DFT results

With DFT-PBEsol, we obtain for a neutral Co vacancy (site 4 of 5) in Co5Pd (Cm) (36-atom cell) an average nearest-neighbor outward relaxation at the defect site of -0.009 Å and a max. displacement of host atoms of 0.087 Å.
Calculations on δ-titanium hydride (Fm-3m) with DFT (r2SCAN) yield a mean atomic volume of 7.1 Å³/atom. In the lab, it shows a volume of 7.25 Å³/atom (diffraction).
With DFT-PBEsol, we obtain for Ti4Fe3Co (Im-3m) a DOS near EF (about ±0.4 eV) of 0.617 states/eV per atom, a near-EF spin polarization of 19.17 %, a maximum spin magnetic moment on a single atom of 0.562 Bohr magnetons and an alloy formation enthalpy from the Pm-3m parent compounds TiFe and TiCo of 3.094 meV per atom.
With DFT-PBE, we obtain for ordered Ga0.5Al1.5BAs3 (Cm) a mean atomic volume of 20.1 Å³/atom.
Calculations on the (100) monoclinic sodium nickel oxide surface (thickness t = 10.0 Å) with LDA+U yield a calculated band gap of 0.62 eV.
Calculations on the (11-20) 2H-Si0.5Ge0.5 surface (H-passivated thin film, t = 9.8 Å) with DFT-PBEsol yield a calculated direct band gap of 1.712 eV.
With rev-vdW-DF2, we obtain for ScAl5N6 (R3) a calculated largest Eg near the Fermi energy of 3.812 eV and a calculated highest occupied to lowest unoccupied eigenvalue gap of 3.812 eV.
With r2SCAN+rVV10, we obtain for Li2IrGa (F-43m) a DOS near EF (about ±0.4 eV) of 0.273 states/eV per atom.
With WC, we obtain for the (11-20) In3NPSb surface (P3m1) (thickness t = 8.1 Å) a calculated band gap of 0.22 eV.
Calculations on a neutral Mo-site vacancy (V_{Mo}) (next to 6 Se) in molybdenum sulfide selenide (P-3m1) (pure-element reservoirs, 36-atom supercell) with MACE-MPA-0+D3(BJ) (machine-learned potential) yield a formation energy E_f of 3.78 eV.
Calculations on ordered Mg2Si0.25Ge0.75 (Pm-3m) with hybrid DFT (HSE06) yield a calculated largest Eg near the Fermi energy of 0.486 eV and a calculated highest occupied to lowest unoccupied eigenvalue gap of 0.486 eV.
With DFT (r2SCAN), we obtain for cadmium carbonate (Pnma) a ΔEf of -1.49 eV/atom. Experimentally, CdCO3 (R-3c) has a formation enthalpy of -750.6 kJ/mol.
Calculations on the (110) surface of IrNiCuAl3 (P4mm) (4.2 Å film) with MACE-MPA-0 (machine-learned potential) yield a surface formation energy of 1.47 J m-2.
With MS2, we obtain for ordered TiTa0.5Nb0.5O4 (Immm) (remark: doubtful: it includes the strain energy of another functional's geometry) a ΔEf of -2.99 eV/atom.
Calculations on a N substitutional on C (N_{C}) in Ti3C2F (P-4m2) (1 of 8 replaced) with DFT-PBE (remark: doubtful: it includes the strain energy of another functional's geometry) yield a ΔE_sub of -1.78 eV.
With PBEsol+D3, we obtain for a Hg substitutional on Al (Hg_{Al}) (site 4 of 4) in GaAl2N3 (Cm) (1 of 12 replaced) (remark: doubtful: it includes the strain energy of another functional's geometry) a ΔE_sub of 6.68 eV.
With DFT-PBE, we obtain for a neutral Ge-on-Nb antisite (Ge_{Nb}) in NbGe3 (Pm-3n) (32-atom cell, Nb-rich growth conditions) a formation energy E_f of 0.38 eV.
Calculations on Mg10Al3In (Cm) with DFT-PBE yield a ΔEf of -0.01 eV/atom.
Calculations on the (110) Mg2SO surface (P4/mmm) (thickness t = 19.4 Å) with DFT-PBE yield an electron affinity χ of 2.50 eV.
With DFT-PBEsol, we obtain for ordered Si0.5Sn0.5 (Cm) a mean nearest-neighbour (NN) distance of silicon for a coordination number of 4 of 2.527 Å.
Calculations on the (001) Co3Ni2Si10 surface (C2/m) (thickness t = 8.0 Å) with r2SCAN+rVV10 (remark: doubtful: it includes the strain energy of another functional's geometry) yield a surface formation energy of 2.26 J m-2.
Calculations on ordered Sn0.25Si1.25Ge0.5C (P3m1) with PBE+D3(BJ) yield a DOS near EF (about ±0.4 eV) of 0.169 states/eV per atom.
With DFT-PBE, we obtain for the (101) defect stannite zinc indium selenide surface (thickness t = 15.7 Å) a surface formation energy of 0.41 J m-2.
Calculations on Fe2TeSO8F2 (C2) with DFT (r2SCAN) (remark: not the ground state) yield a mean atomic volume of 12.7 Å³/atom.